Simulation summary

- B2 ZrRu, at 4 GPa: DFT-r2SCAN volume 17 Å³ per atom; vs experimental value: ZrRu (Pm-3m) at ambient pressure: volume = 17.16 Å³/atom (diffraction)
- orthorhombic HfSnO₄ in Cmmm, no. 65, at 2.5 GPa: DFT-PBEsol longest distance from Hf to its first shell of neighbours 2.070 Å, change in volume -1.171 %
- MgTiO3 in C2/m, +1% biaxial strain in the (001) plane: DFT-PBEsol calculated smallest direct gap 2.842 eV; vs experimental value: unstrained MgTiO3 (geikielite, R-3): band gap = 3.7 eV
- YTaO4 in P21: AM05 electron effective mass 1.56 electron masses
- tetragonal RuMo in P4/mmm, no. 123: DFT-PBE calculated band gap 0.0 eV; vs experimental value: Mo0.5Ru0.5 (alloy): band gap = 0 eV (a metal, no gap)
- cubic ordered AlSb₀.₂₅As₀.₇₅ in P4̄3m, no. 215: PBEsol+D3(BJ) hole mass (harmonic mean over directions) 0.208 m_e
- HfSe2, sheet: PBE0@PBE calculated smallest direct gap 3.046 eV
- orthorhombic EuHfSSe₂ in Pnma, no. 62: PBE+U lattice constant a 7.471 Å, lattice constant b 9.731 Å, lattice constant c 6.949 Å
- cubic BaSrHfSnO₆ in F4̄3m, no. 216: GW (G₀W₀@PBE) calculated smallest direct gap 5.753 eV
- cubic ordered Mg₀.₇₅Zn₀.₂₅O in Pm3̄m, no. 221: DFT-PBEsol volume 9 Å³ per atom
- trigonal ordered W₀.₅Mo₀.₅N in P3m1, no. 156, +1.5% biaxial strain in the (0001) plane: DFT-PBE volume 10 Å³ per atom
- hexagonal Y₂LuScO₆ in P6̄m2, no. 187: SCAN electron effective mass 0.93 electron masses
- trigonal In₃BN₄ in P3m1, no. 156: SevenNet-0 (machine-learned potential) lowest optical phonon at the zone centre (negative if imaginary) -177.1 cm⁻¹
- rhombohedral ordered In₀.₅Ga₀.₅Se in R3m, no. 160: HSE06@PBE calculated smallest direct gap 0.988 eV
- orthorhombic MnOTe in Imm2, no. 44, +1% biaxial strain in the (001) plane: DFT-PBEsol longest distance from Te to its first shell of neighbours 2.683 Å, strain normal to the (001) plane -1.016 %
- ZrGeO4 in P-4m2, at 6 GPa: DFT (LDA) calculated band gap 1.0 eV
- C15 LaNi₂ in Fd3̄m, no. 227: DFT (LDA) density of states within about 0.2 eV of the Fermi level 0.588 states/eV per atom
- GaBP2 in R3m, +1.6% biaxial strain in the (0001) plane: PBE+D3 hole mass (harmonic mean over directions) 0.250 m_e, energy relative to the unstrained cell 5.764 meV/atom, mean in-plane stress, positive in tension 3.501 GPa
- Ga3AlSbAs3 in Cm: AM05 formation energy -0.3 eV per atom
- rhombohedral KMnSe₂ in R3m, no. 160: DFT-PBEsol (remark: not the ground state) magnetic moment 1.0 μB per atom
- LiAg3Cl4 in P-43m: PET-OMat-S (machine-learned potential) lowest optical phonon at the zone centre (negative if imaginary) 25.26 cm⁻¹
- rhombohedral PbMgSeTe in R3m, no. 160: revPBE volume 29 Å³ per atom
- monoclinic ordered In₀.₅Al₁.₅O₃ in Cm, no. 8: DFT-PBE volume 10 Å³ per atom
- Sn2CdSeTe2 in P3m1: DFT-PBE (remark: without LO-TO splitting) highest zone-center phonon 134 cm⁻¹